First-principles data

We ran GGA-PBE on PtCo3Fe4 [#65] and found that its atomic volume is 12.3 Å^3/atom.
We ran GGA-PBE on InCo4Fe2Si [#166] (+3% biaxial strain in the (0001) plane, other dimensions held) and found that its total magnetic moment per atom is 1.37 μB/atom.
We ran PET-OMat-S (machine-learned potential) on Sn3ZrTe8 [#166] and found that its ΔH_f is -0.29 eV per atom.
We ran DFT-LDA on NbTaNa2O6 [#38] and found that its calculated energy gap is 2.21 eV.
When NbSr2LaO6 [#123] is calculated with r²SCAN, the ΔH_f is -2.98 eV per atom.
When monoclinic LiYO2 [P21/c] (-1.2% biaxial strain in the (001) plane) is calculated with GGA-PBE (remark: doubtful), the direction-averaged hole mass m_h (harmonic mean) is 1.426 m₀.
We ran RPBE on CdSbSnCl [#59] (remark: doubtful: it includes the strain energy of another functional's geometry) and found that its ΔH_f is -0.24 eV per atom.
We ran GGA-PBEsol on Ni3CoSi2 [#11] (+2.4% biaxial strain in the (001) plane) (remark: doubtful) and found that its strain energy is 12.07 meV/atom.
When Ti4CN3 [#12] is calculated with GGA-PBE, the cell parameter a is 10.02 Å, the cell parameter along the b axis is 3.016 Å, the lattice parameter c is 5.226 Å, the density is 5.242 g/cm³, the mean nearest-neighbor separation is 2.123 Å and the conventional unit-cell parameter β is 99.99 deg.
We ran DFT-LDA on Co11Rh [#25] (at 20 GPa) and found that its total magnetic moment per atom is 1.35 μB/atom.
When FeB-type NiY [#62] is calculated with GGA-PBEsol, the mean density of states in a window of roughly ±0.2 eV centred on E_F is 0.755 states/eV per atom and the melting point is 1348 K. Measurements on it find a melting point of 1343 K (polycrystal, time-temperature thermal analysis).
When Ga2Ni9Nb [#123] (+1% biaxial strain in the (001) plane) is calculated with PET-OMat-S (machine-learned potential), the strain energy is 1.715 meV/atom and the direction-averaged in-plane stress σ_ip (positive for tension) is 2.288 GPa.
When MoW [#65] is calculated with DFT-LDA, the mean density of states in a window of roughly ±0.2 eV centred on E_F is 0.544 states/eV per atom.
When AlWMo2 [P2/m] (+1.6% biaxial strain in the (100) plane) is calculated with GGA-PBEsol, the mean density of states in a window of roughly ±0.2 eV centred on E_F is 0.688 states/eV per atom, the average electron speed at the Fermi level is 4.121 10⁵ m/s, the strain energy is 9.954 meV/atom and the direction-averaged in-plane stress σ_ip (positive for tension) is 6.687 GPa.
We ran r²SCAN on In5N2P3 [Cm] (-3% biaxial strain in the (11-20) plane, other dimensions held) and found that its mean density of states in a window of roughly ±0.2 eV centred on E_F is 0.060 states/eV per atom, its strain energy is 25.52 meV/atom and its direction-averaged in-plane stress σ_ip (positive for tension) is -6.811 GPa.
We ran r²SCAN on Al2PAs [R3m] (+2.4% biaxial strain in the (0001) plane, other dimensions held) and found that its strain energy is 15.15 meV/atom and its direction-averaged in-plane stress σ_ip (positive for tension) is 4.487 GPa.
When AlAgCl2Br2 [#8] is calculated with PET-OMAD-S+D3(BJ) (machine-learned potential), the G_H is 12.51 GPa and the Hill-averaged Young's modulus is 32.32 GPa.
We ran r2SCAN+rVV10 on CdSnO2 [#99] and found that its calculated E_g (direct) is 1.254 eV.
When fluorite-type In2Au (-1% biaxial strain in the (001) plane) is calculated with DFT-LDA, the mean density of states in a window of roughly ±0.2 eV centred on E_F is 0.345 states/eV per atom and the average electron speed at the Fermi level is 11.26 10⁵ m/s.
When Cs3RbClI3 [R-3m] is calculated with GGA-PBE, the calculated E_g (direct) is 3.814 eV.
When InSc2N3 [#164] is calculated with HSE03, the calculated E_g (direct) is 3.117 eV.
We ran PET-OMat-S (machine-learned potential) on FeBC [#186] and found that its ΔH_f is 0.07 eV per atom.
We ran GGA-PBEsol on Ni3CoGe2Si2 [#99] (-0.8% uniaxial strain along [001]) and found that its mean density of states in a window of roughly ±0.2 eV centred on E_F is 0.224 states/eV per atom, its strain energy is 0.745 meV/atom and its σ_uniaxial (tensile > 0) is -2.441 GPa.
When VCaNaF6 [#163] is calculated with PBE+U, the atomic volume is 14.2 Å^3/atom.